{"compound": "LiCuP₂", "space_group": "C2/m, No. 12", "method": "GGA-PBEsol", "compression modulus [GPa]": 40}
{"compound": "wurtzite AlP", "space_group": "P6₃mc, No. 186", "system": "-0.8% (0001) biaxial strain", "method": "HSE", "theoretical energy gap [eV]": 2.72, "experiment": "unstrained AlP (zincblende, F-43m): band gap = 2.43 eV (300 K, indirect)"}
{"compound": "ordered Na₀.₅Li₀.₅BeP", "space_group": "P3̄m1, No. 164", "method": "HSE12", "theoretical Eg (direct) [eV]": 2.969}
{"compound": "BaPtTe", "space_group": "P63/mmc", "method": "GGA-PBEsol", "remark": "without LO-TO splitting", "top zone-centre optical mode [1/cm]": 143}
{"compound": "MgRuGa", "space_group": "I4mm, No. 107", "method": "r²SCAN", "elastic modulus C13 [GPa]": 64.42, "elastic modulus C33 [GPa]": 103.7, "elastic modulus C44 [GPa]": 76.86, "Poisson's ratio (Hill)": 0.236, "polycrystalline longitudinal sound velocity [km/s]": 5.097, "transverse sound velocity vt of the polycrystalline aggregate [km/s]": 2.998}
{"compound": "ordered In₀.₅Ga₀.₅P", "space_group": "Cmmm, No. 65", "method": "PET-OMat-S (machine-learned potential)", "cell volume per atom [A^3/atom]": 24.9}
{"compound": "SrLi₂Te₂", "space_group": "I4/mmm, No. 139", "method": "PET-OMAD-S (machine-learned potential)", "lowest optical phonon frequency at Γ (imaginary shown as negative) [1/cm]": 66.85}
{"compound": "ordered InAs₀.₅Sb₀.₅", "space_group": "P3m1, No. 156", "method": "DFT-LDA", "theoretical energy gap [eV]": 0.00, "experiment": "InAs0.5Sb0.5 (alloy, zinc blende, F-43m): band gap = 0.11 eV (film, 5 K, magneto-infrared transmission)"}
{"compound": "SrCo₃Ga₂", "space_group": "P6/mmm, No. 191", "method": "GGA-PBEsol", "cell volume per atom [A^3/atom]": 15.1}
{"compound": "Ba₂Au", "space_group": "Amm2, No. 38", "method": "GGA-PBEsol", "remark": "without LO-TO splitting", "top zone-centre optical mode [1/cm]": 94}
{"compound": "HfSc3In4", "space_group": "I4/mmm", "method": "SevenNet-l3i5 (machine-learned potential)", "elastic modulus C44 [GPa]": 33.63, "Poisson's ratio (Hill)": 0.338, "polycrystalline longitudinal sound velocity [km/s]": 3.973, "transverse sound velocity vt of the polycrystalline aggregate [km/s]": 1.964, "Debye temperature derived from elastic moduli [K]": 233.0}
{"compound": "Zn₇S₃Te₄", "space_group": "Imm2, No. 44", "system": "[001]–[100] shear strain: +1.5%", "method": "PET-OMat-S (machine-learned potential)", "lowest optical phonon frequency at Γ (imaginary shown as negative) [1/cm]": 36.13}
{"compound": "AlSBr", "space_group": "Pmn2₁, No. 31", "system": "keeping the GaSBr lattice", "method": "HISS", "theoretical energy gap [eV]": 4.22}
{"compound": "MoTaNb₂C₂", "space_group": "P3m1, No. 156", "method": "r2SCAN+rVV10", "density of states within about 0.2 eV of the Fermi energy [states/eV per atom]": 0.344}
{"compound": "PtPd₂Cd", "space_group": "Cmmm, No. 65", "method": "r2SCAN+rVV10+SOC", "density of states within about 0.4 eV of the Fermi energy [states/eV per atom]": 0.779}
{"compound": "LaPdPb₂Si", "space_group": "I4mm, No. 107", "system": "keeping the LaPdGe₂Si lattice", "method": "rev-vdW-DF2", "density of states within about 0.2 eV of the Fermi energy [states/eV per atom]": 0.257}
{"compound": "KBrCl2", "space_group": "R-3m", "method": "TASK", "electron effective mass m* [m0]": 2.37}
{"compound": "AgAuNi10", "space_group": "C2/m", "method": "PET-OMat-S (machine-learned potential)", "cell volume per atom [A^3/atom]": 11.9}
{"compound": "SrSbNO₂", "space_group": "Ima2, No. 46", "method": "mBEEF", "harmonic mean of the directional hole effective masses [m0]": 1.265}
{"compound": "half-Heusler TaFeSb", "system": "+1.6% (111) biaxial strain", "method": "r²SCAN", "remark": "without LO-TO splitting", "top zone-centre optical mode [1/cm]": 276}
{"compound": "VPd₂Cu", "space_group": "P4/mmm, No. 123", "method": "r²SCAN", "density of states within about 0.2 eV of the Fermi energy [states/eV per atom]": 0.830, "mean Fermi speed [10⁵ m/s]": 3.641}
{"compound": "Sr6PbO8", "space_group": "Fm-3m", "method": "r²SCAN", "theoretical density [g/cc]": 5.377, "average nearest-neighbor distance ⟨dNN⟩ [angstrom]": 2.405, "cell parameter a [angstrom]": 10.21, "average Pb-site bond length (6 nearest neighbors) [angstrom]": 2.236}
{"compound": "ZrMoS₃Te", "space_group": "P3m1, No. 156", "method": "DFT-LDA", "enthalpy of formation [eV per atom]": -0.92}
{"compound": "Co₃Si", "space_group": "P6₃/mmc, No. 194", "system": "+3% (101̄0) biaxial strain", "method": "HISS", "theoretical energy gap [eV]": 0.00, "experiment": "unstrained Co3Si (phase not stated): band gap = 0 eV (metallic, no gap)"}
{"compound": "K₃In₂I₅", "space_group": "I4/mmm, No. 139", "method": "GGA-PBEsol", "remark": "without LO-TO splitting", "top zone-centre optical mode [1/cm]": 118}
{"compound": "Ag₂SrSnCl₆", "space_group": "R3, No. 146", "method": "r2SCAN+SOC", "cell volume per atom [A^3/atom]": 27.7}
{"compound": "AgCu₅", "space_group": "P6̄2m, No. 189", "method": "r²SCAN", "ρλ product along [001] [10⁻¹⁶ Ω m²]": 7.852}
{"compound": "Sc₃ZrTi₂Co₆", "space_group": "Cmmm, No. 65", "method": "GGA-PBEsol", "density of states within about 0.4 eV of the Fermi energy [states/eV per atom]": 0.778, "near-EF spin polarization [%]": 8.79, "Voigt–Reuss–Hill shear modulus [GPa]": 61.30, "E_Hill [GPa]": 160.7, "maximum zone-centre phonon frequency ω_max of the modelled cell [1/cm]": 306.0, "maximum local spin moment [μ_B]": 0.643}
{"compound": "ScGe₂InSeS₄", "space_group": "Cm, No. 8", "method": "GW (G0W0@r2SCAN)", "theoretical energy gap [eV]": 0.61}
{"compound": "ZnTi₅", "space_group": "P6̄m2, No. 187", "method": "PET-MAD-S 1.6 (machine-learned potential)", "cell volume per atom [A^3/atom]": 17.0}
{"compound": "ordered Mg₀.₄Cd₀.₆Te", "space_group": "I4̄m2, No. 119", "system": "under uniaxial strain of +2.4% in the [100] direction, other dimensions fixed", "method": "GGA-PBEsol", "lowest optical phonon frequency at Γ (imaginary shown as negative) [1/cm]": 28.92}
{"compound": "BaSbO3", "space_group": "R-3", "system": "on the lattice of BaBiO3", "method": "GGA-PBEsol", "remark": "without LO-TO splitting", "top zone-centre optical mode [1/cm]": 514, "experiment": "unstrained BaSbO3 (breathing-distorted cubic perovskite, Fm-3m): highest zone-centre phonon = 672 cm⁻¹ (powder, Raman scattering)"}